Simulation summary

## HgPbSe2 [P-4m2], same cell size and shape as HgPbS2
HSE06 hybrid DFT results
computed band gap: 0.6 eV

## TiWPt2Al4 [Pmm2], under biaxial strain of -3% in the (001) plane, other dimensions fixed
optB88-vdW results
computed band gap: 0.0 eV

## Sn3SeSTe [C2/c]
MGGAC results
computed band gap: 0.0 eV

## Nb3Cr3C2N4 [P3m1]
HSE12s results
computed band gap: 0.0 eV

## YTaN2O [P21/c]
HSE06 hybrid DFT results
computed band gap: 2.7 eV
expt.: YTaN2O (alloy, Pnma): band gap = 2.1 eV (diffuse reflectance)

## yttrium dicarbide (YC2) [C2/c]
HSE06 hybrid DFT results
computed band gap: 0.0 eV
expt.: YC2 (CaC2 type (C11a), body-centred tetragonal, I4/mmm): band gap = 0 eV (a metal, no gap)

## BaCuBiS3 [P21/m]
DFT (PBEsol) results
computed band gap: 0.9 eV

## SrPd2Si2 [P4/nmm]
DFT-LDA results
computed band gap: 0.0 eV